VOCl (Pmmn, orthorhombic) by DFT (r2SCAN) -> ΔH_f -2.22 eV atom⁻¹ [measured: formation enthalpy -609 kJ/mol (orthorhombic)]
YAu2 (I4/mmm) by revTPSS -> ΔH_f -0.82 eV atom⁻¹ [measured: formation enthalpy -253.8 kJ/mol (high-temperature direct synthesis calorimetry)]
monoclinic HfO2 (P2_1/c, monoclinic) by vdW-DF2 -> ΔH_f -3.83 eV atom⁻¹ [measured: formation enthalpy -1145 kJ/mol, or -3.955 eV/atom (298 K, Barin thermochemical tables)]
B2 CoAl by PBE0 -> ΔH_f -0.53 eV atom⁻¹ [measured: formation enthalpy -26.4 kcal/mol, or -0.572 eV/atom (298 K)]